compound  space group  system  expt.  functional  result
3R-niobium diselenide  -  without spin polarization  NbSe2 (R3m): volume 21.62 Å³/atom (diffraction)  r²SCAN+rVV10  cell volume per atom 22 Å^3/atom
inverse spinel copper(II) gallate  Imma, no. 74  -  -  r²SCAN+U  shear modulus G 82 GPa; Young's modulus (Y) 217 GPa
CsI5  Cmcm  -  -  r²SCAN+rVV10  E_f -0.6 eV/atom
orthorhombic hafnium diarsenide  Pnma, no. 62  He_i  -  r2SCAN  total magnetic moment of the cell with one extra He atom relative to the pristine cell 0.00 μB
Li2CdO2  P-3m1  -  -  r2SCAN  cell volume per atom 10 Å^3/atom
alpha-lithium boron nitride  -  -  formation enthalpy -534 kJ/mol, or -0.923 eV per atom (give or take 0.029)  HSE06  E_f -0.9 eV/atom
orthorhombic rhodium silicide  -  -  RhSi (P21/c): volume 13.04 Å³/atom (diffraction)  r2SCAN  cell volume per atom 14 Å^3/atom
CdAl4Sb4Te  R3m  elements: Al and Cd  -  r2SCAN  formation energy E_f of the most favorable Al–Cd swap defect 0.22 eV
Ca3La2Ag3NbF18  Pm  -  -  r2SCAN  bulk modulus B 78 GPa
hexagonal indium monosulfide  P6_3/mmc, no. 194  -  InS (Pnnm): smallest direct gap 2.45 eV (single crystal, 290 K, electroreflectance)  HSE06  calculated direct band gap 1.60 eV
hexagonal GeN2OZn2  P6_3mc, no. 186  -  -  r2SCAN  E_f -0.8 eV/atom
TbRu3B2  P6/mmm  -  volume 13.12 Å³/atom (diffraction)  r2SCAN  cell volume per atom 13 Å^3/atom
Zn16O15S  Cm  -  -  B3LYP  cell volume per atom 13 Å^3/atom
RhPt  R-3m  -  -  r2SCAN  E_f 0.0 eV/atom
trigonal GeHgTe  P3m1, no. 156  -  -  r²SCAN+rVV10  bulk modulus B 24 GPa
defect chalcopyrite cadmium gallium telluride  I-4, no. 82  -  volume 31.32 Å³/atom (diffraction)  r²SCAN+rVV10  cell volume per atom 32 Å^3/atom
orthorhombic Si4V3Zr2  Pnma, no. 62  without spin polarization  -  r2SCAN  E_f -0.8 eV/atom
monoclinic In2S5  C2/m, no. 12  -  -  r²SCAN+rVV10  density 4.01 g/cm^3; formation energy ΔE_cp relative to the most competing phases 196 meV per atom; E_coh 3.31 eV/atom
cubic magnesium sulfide  F-43m, no. 216  N_S  -  the study of a defect (r²SCAN, against HSE06's band edges)  defect formation energy (DFE) with E_F at the center of the band gap, under defect-favoring growth conditions 1.62 eV
tetragonal ordered Hg0.25Zn0.75Te  I-42m, no. 121  -  -  the study of doping limits (r²SCAN+rVV10, against HSE06's band edges)  E_F − E_V at the p-type doping limit -0.52 eV; n-type doping limit below the conduction band minimum 0.438 eV
monoclinic Cu2PSe3  P2_1/c, no. 14  -  -  r²SCAN+rVV10  E_f -0.1 eV/atom
rhombohedral ordered In1.5Ga0.5O3  R-3, no. 148  -  -  HSE06  calculated VBM–CBM gap 3.0 eV
Ag2SnSe2S  Cmc21  -  -  the study of doping limits (r²SCAN+rVV10, against HSE06's band edges)  E_F − E_V at the p-type doping limit -0.06 eV
orthorhombic Co3La4O9  Pnma, no. 62  -  -  r2SCAN  ΔG(*OH) -0.38 eV; η_OER 0.89 V; ΔG_O* − ΔG_OH* 1.09 eV; absolute deviation of the OH* → O* reaction free energy from 1.6 eV 0.51 eV